{"formula": "WRh", "sg": "Pmma", "xc": "HSE06", "mean density of states in a window of roughly ±0.2 eV centred on EF [states/eV per atom]": 0.591, "average electron speed at the Fermi level [10⁵ m/s]": 5.942}
{"formula": "ZnCd3STe3", "sg": "R3m, rhombohedral", "xc": "Stillinger-Weber (force field)", "V/N [Å^3/atom]": 30.1}
{"formula": "SnSiO4", "sg": "I-4, tetragonal", "case": "under biaxial strain of +3% in the (001) plane", "xc": "MACE-MPA-0 (machine-learned potential)", "strain energy Es [meV per atom]": 3.366, "average in-plane stress (tensile positive) [GPa]": 0.982}
{"formula": "Zn2NaRbAs2", "sg": "P-3m1, trigonal", "xc": "GAM", "V/N [Å^3/atom]": 27.3}
{"formula": "CdFrICl2", "sg": "P4/mmm, tetragonal", "xc": "LAK", "remark": "doubtful: the cell and its end members may not have kept one structure", "excess enthalpy over a mechanical mixture of Pm-3m FrCdCl3 and Pm-3m FrCdI3 [meV per atom]": 43.85}
{"formula": "Zn4CdSe4Te", "sg": "Imm2, orthorhombic", "xc": "HSE06", "V/N [Å^3/atom]": 25.4}
{"formula": "epsilon-FeSi-type NiSi", "case": "uniaxial strain ε = +2.4% along [111]", "xc": "r2SCAN", "remark": "without LO-TO splitting", "highest-frequency Γ mode without LO–TO splitting [cm-1]": 387, "measured": "NiSi (Pnma): highest zone-centre phonon = 398 cm⁻¹ (film, Raman scattering at room temperature)"}
{"formula": "K2Ca2SbBi", "sg": "P4mm, tetragonal", "xc": "SevenNet-0 (machine-learned potential)", "lowest Γ-point phonon frequency excluding acoustic modes (imaginary reported as negative) [cm-1]": 45.05}
{"formula": "SnIn2CdO6", "sg": "R-3, rhombohedral", "xc": "SCAN", "remark": "doubtful: it includes the strain energy of another functional's geometry", "formation energy from the elements [eV atom⁻¹]": -1.69}
{"formula": "1T-PdSe2", "sg": "P-3m1, trigonal", "case": "applied [0001]–[1-100] shear of +1.5%", "xc": "PET-OMat-S (machine-learned potential)", "remark": "without LO-TO splitting", "highest-frequency Γ mode without LO–TO splitting [cm-1]": 238, "measured": "unstrained PdSe2 (orthorhombic puckered pentagonal layered, Pbca): highest zone-centre phonon = 271.5 cm⁻¹ (300 K, Raman)"}
{"formula": "In2AgCuSe2Te2", "sg": "P1, triclinic", "xc": "PBEsol", "lowest Γ-point phonon frequency excluding acoustic modes (imaginary reported as negative) [cm-1]": 40.09}
{"formula": "Bi4AgAu", "sg": "P4/mmm, tetragonal", "xc": "r2SCAN", "V/N [Å^3/atom]": 29.0}
{"formula": "Al2Ga2BP5", "sg": "R3m, rhombohedral", "case": "under biaxial strain of +1% in the (10-10) plane", "xc": "HSE06", "calculated energy gap [eV]": 1.57}
{"formula": "CoI3", "sg": "R-3, rhombohedral", "xc": "HSE06", "calculated energy gap [eV]": 1.63}
{"formula": "Sr4Cd3AgIn4", "sg": "Pm", "xc": "SevenNet-0 (machine-learned potential)", "V/N [Å^3/atom]": 29.5}
{"formula": "Sn2Pb2Se2TeS", "sg": "Pmm2, orthorhombic", "xc": "r2SCAN", "remark": "doubtful: the cell and its end members may not have kept one structure", "excess enthalpy over a mechanical mixture of Pmm2 PbSnSeTe and Pmm2 PbSnSeS [meV per atom]": 16.54}
{"formula": "VGaO4", "sg": "P2/c, monoclinic", "xc": "r2SCAN", "remark": "without LO-TO splitting", "highest-frequency Γ mode without LO–TO splitting [cm-1]": 838}
{"formula": "wurtzite BP", "sg": "P63mc, hexagonal", "xc": "GAM", "calculated energy gap [eV]": 1.23, "measured": "BP (F-43m): band gap = 2.0 eV (298 K)"}
{"formula": "TiZrBa2O6", "sg": "Fm-3m, cubic", "case": "uniaxial strain ε = +1.5% along [111]", "xc": "HSE06", "calculated energy gap [eV]": 3.80, "measured": "unstrained TiZrBa2O6 (alloy, Pm-3m): band gap = 3.3 eV (diffuse reflectance)"}
{"formula": "half-Heusler PdYSb", "sg": "F-43m, cubic", "case": "under biaxial strain of -2.4% in the (001) plane", "xc": "PBEsol", "strain energy Es [meV per atom]": 14.91, "average in-plane stress (tensile positive) [GPa]": -4.371}
{"formula": "ZrSi2", "sg": "Cmcm, orthorhombic", "case": "at p = 12 GPa", "xc": "PBEsol", "lowest Γ-point phonon frequency excluding acoustic modes (imaginary reported as negative) [cm-1]": 179.2}
{"formula": "Ag5Pd", "sg": "Cmmm, orthorhombic", "case": "under biaxial strain of +0.8% in the (100) plane", "xc": "PET-MAD-S 1.6 (machine-learned potential)", "remark": "without LO-TO splitting", "highest-frequency Γ mode without LO–TO splitting [cm-1]": 162}
{"formula": "Pb5SSe3Te", "sg": "R3m, rhombohedral", "xc": "HSE06", "remark": "doubtful", "me* [m0]": 0.15}
{"formula": "K3H2F", "sg": "Immm", "case": "at 4.5 GPa", "xc": "SG4", "remark": "without LO-TO splitting", "highest-frequency Γ mode without LO–TO splitting [cm-1]": 816}
{"formula": "Hg3MoN4", "sg": "Pmn21", "xc": "r2SCAN+rVV10", "V/N [Å^3/atom]": 15.7}
{"formula": "MgGeSe2", "sg": "P63mc, hexagonal", "case": "in the unit cell of MgGeS2", "xc": "LDA", "calculated energy gap [eV]": 0.69}
{"formula": "ZrLaBa2O6", "sg": "C2/m, monoclinic", "case": "uniaxial strain ε = -0.8% along [010]", "xc": "r2SCAN", "mean density of states in a window of roughly ±0.2 eV centred on EF [states/eV per atom]": 1.039, "strain energy Es [meV per atom]": 0.384, "tension-positive uniaxial stress [GPa]": -1.024}
{"formula": "BiSrNa", "sg": "F-43m, cubic", "xc": "PBEsol", "formation energy from the elements [eV atom⁻¹]": -0.69}
{"formula": "Mg2HgZn3S6", "sg": "P3m1", "xc": "PBEsol", "formation energy from the elements [eV atom⁻¹]": -0.90}
{"formula": "Sn3SiGe4", "sg": "Cm, monoclinic", "case": "uniaxial strain ε = +3% along [001]", "xc": "r2SCAN", "calculated energy gap [eV]": 0.00}
{"formula": "half-Heusler MgPtSb", "sg": "F-43m", "xc": "PBEsol", "bulk resistivity at room temperature [μΩ·cm]": 11.9}
{"formula": "Al3Os4Si", "sg": "P4/mmm, tetragonal", "case": "in the unit cell of Fe4Al3Si", "xc": "PBEsol", "lowest Γ-point phonon frequency excluding acoustic modes (imaginary reported as negative) [cm-1]": 106.7}